Calculated properties

Task: estimate the LDA result for SnGe3Se2STe in Pm (remark: doubtful: it includes the strain energy of another functional's geometry).
Answer: ΔE$_f$ -0.20 eV atom⁻¹

Task: estimate the HSE06 result for Pt$_4$NbW$_3$ in I4/mmm.
Answer: ΔE$_f$ -0.35 eV atom⁻¹

Task: estimate the BLYP result for Ta$_2$ZrC$_3$ in P4/nmm.
Answer: ΔE$_f$ -0.78 eV atom⁻¹

Task: estimate the HSE06 result for ZrTiVN3 in P312.
Answer: ΔE$_f$ -1.45 eV atom⁻¹

Task: estimate the SOGGA result for Zn$_2$Cd$_2$SeS$_2$Te in Cm (remark: doubtful: it includes the strain energy of another functional's geometry).
Answer: ΔE$_f$ -0.51 eV atom⁻¹

Task: estimate the r2SCAN+D3(BJ) result for SrCdSi in I-4m2.
Answer: ΔE$_f$ -0.39 eV atom⁻¹

Q: What does MACE-MPA-0 (machine-learned potential) give for ZrTaV$_{10}$ in C2/m?
A: The ΔE$_f$ is 0.09 eV atom⁻¹.

Task: estimate the MACE-MPA-0 (machine-learned potential) result for K$_6$O$_2$S in P-31m.
Answer: ΔE$_f$ -1.05 eV atom⁻¹

Q: What does OFR2 give for MgCuP in P4/nmm?
A: The ΔE$_f$ is -0.44 eV atom⁻¹.

Q: What does LDA give for SrRuFeB$_2$ in I-4m2 (remark: doubtful: it includes the strain energy of another functional's geometry)?
A: The ΔE$_f$ is -0.23 eV atom⁻¹.

Q: What does SevenNet-0 (machine-learned potential) give for SbNbO4 in I41/a?
A: The ΔE$_f$ is -1.98 eV atom⁻¹.

Task: estimate the PET-MAD-S 1.6 (machine-learned potential) result for HfSi2 in P6222.
Answer: ΔE$_f$ -0.46 eV atom⁻¹

Q: What does r²SCAN give for Ga$_4$BP$_5$ in I-4m2?
A: The ΔE$_f$ is -0.38 eV atom⁻¹.

Task: estimate the r2SCAN+SOC result for VMoN in P4/nmm.
Answer: ΔE$_f$ -0.74 eV atom⁻¹

Task: estimate the HSE06 result for CaAg$_3$Ga in I4mm.
Answer: ΔE$_f$ -0.19 eV atom⁻¹

Task: estimate the PET-OMAD-S (machine-learned potential) result for InGa$_3$Al$_2$Sb$_6$ in Cm.
Answer: ΔE$_f$ -0.11 eV atom⁻¹

Q: What does GGA-PBEsol give for SrCuPb in I4$_1$md?
A: The ΔE$_f$ is -0.25 eV atom⁻¹.

Task: estimate the LDA result for CsIF$_6$ (cesium hexafluoroiodate(V)) in R-3 (remark: doubtful: it includes the strain energy of another functional's geometry).
Answer: ΔE$_f$ -2.25 eV atom⁻¹

Task: estimate the r²SCAN result for MgAu$_2$ZnIn in P3m1.
Answer: ΔE$_f$ -0.38 eV atom⁻¹

Q: What does PET-OMat-S+D3(BJ) (machine-learned potential) give for Ba$_5$Se$_4$Te in Immm?
A: The ΔE$_f$ is -2.00 eV atom⁻¹.

Q: What does RPA@r2SCAN give for Ni2CuGa in P4/mmm?
A: The ΔE$_f$ is -0.27 eV atom⁻¹.

Q: What does LDA give for Cu$_2$TiP$_2$ in P-3m1?
A: The ΔE$_f$ is -0.59 eV atom⁻¹.

Q: What does vdW-DF2 give for Ge$_5$S$_2$Se$_3$ in I4/mmm?
A: The ΔE$_f$ is -0.30 eV atom⁻¹.

Q: What does r²SCAN give for LaYSc2Au4Si4 in C2/m?
A: The ΔE$_f$ is -0.85 eV atom⁻¹.

Task: estimate the GGA-PBEsol result for YAg$_2$Zn$_2$ in I4/mmm.
Answer: ΔE$_f$ -0.24 eV atom⁻¹

Q: What does HSE06 give for Y$_3$NiZn$_2$Al$_3$ in P-62m (remark: doubtful: it includes the strain energy of another functional's geometry)?
A: The ΔE$_f$ is -0.59 eV atom⁻¹.

Task: estimate the r2SCAN+SOC result for Al4N2PAs in R3m.
Answer: ΔE$_f$ -0.72 eV atom⁻¹

Task: estimate the MACE-MPA-0+D3(BJ) (machine-learned potential) result for Al$_4$CO$_4$ (aluminium tetraoxycarbide) in Cmc2$_1$.
Answer: ΔE$_f$ -2.43 eV atom⁻¹
In experiments on it, the formation enthalpy is -2303 kJ/mol (powder, 298.15 K, vapour pressure measurements).

Task: estimate the PET-MAD-S 1.6+D3(BJ) (machine-learned potential) result for Mg4Cl3FAt4 in I-42m.
Answer: ΔE$_f$ -1.58 eV atom⁻¹

Task: estimate the PET-MAD-S 1.6 (machine-learned potential) result for Pb$_2$CGe in P3m1.
Answer: ΔE$_f$ 0.98 eV atom⁻¹

Task: estimate the vdW-DF-cx result for MgCd4Se5 in R3m (remark: doubtful: it includes the strain energy of another functional's geometry).
Answer: ΔE$_f$ -0.67 eV atom⁻¹

Q: What does vdW-DF2 give for HfZr$_4$S$_3$Se$_7$ in P3m1?
A: The ΔE$_f$ is -1.50 eV atom⁻¹.